First-principles data

Within r²SCAN+D4, Ga3Al2N5 (space group R3m) is found to have a volume of 11 Å³/atom.

Within DFT-r2SCAN, ordered W0.875Mo0.125 (space group C2/m, no. 12) (biaxial ε∥ = -2.4%, (001) plane) is found to have a volume of 15 Å³/atom.

Within DFT-PBEsol, InB4Sb5 (space group Cm, no. 8) is found to have a volume of 20 Å³/atom.

NaH2N (space group I-4, no. 82) was studied in MACE-MPA-0 (machine-learned potential), where its volume equals 13 Å³/atom. In experiments on NaH2N (Fddd), the volume is 11.79 Å³/atom (diffraction).

ordered Ta0.5Nb0.5Se4 (space group P422, no. 89) (biaxial ε∥ = +2.4%, (001) plane) was studied in DFT-PBE, where its volume equals 24 Å³/atom.

Zr3Si3N8 (space group R3) was studied in DFT-PBEsol, where its volume equals 12 Å³/atom.

Within PET-OMat-S (machine-learned potential), LaLuAl2O6 (space group I-42m) (at 6 GPa) is found to have a volume of 10 Å³/atom.

Within MACE-MPA-0 (machine-learned potential), minrecordite (CaZnC2O6) is found to have a volume of 11 Å³/atom.

TaZrSe2 (space group P-6m2, no. 187) was studied in DFT-r2SCAN, where its volume equals 22 Å³/atom.

Within PET-MAD-S 1.6 (machine-learned potential), Hf5Nb3C8 (space group P4/mmm, no. 123) (biaxial ε∥ = -1.5%, (100) plane) is found to have a volume of 12 Å³/atom.

HfTiMo2 (space group P2/m) (at 1.5 GPa) was studied in DFT-PBE, where its volume equals 17 Å³/atom.

Within DFT-PBEsol, Sb2Te (space group Cmce, no. 64) (pressure: 6 GPa) is found to have a volume of 26 Å³/atom.

Within CHGNet 0.3.0 (machine-learned potential), ordered Zr0.25Ti0.75N (space group Cmmm, no. 65) (+3% [100] uniaxial strain) is found to have a volume of 10 Å³/atom.

Within DFT-r2SCAN, SrSeS (space group Cc) is found to have a volume of 28 Å³/atom.

CdSnN2 (space group R3m, no. 160) (pressure: 3 GPa) was studied in PET-MAD-S 1.6 (machine-learned potential), where its volume equals 15 Å³/atom.

Within rVV10, MoReS4 (space group P-6m2, no. 187) (pressure: 1 GPa) is found to have a volume of 18 Å³/atom.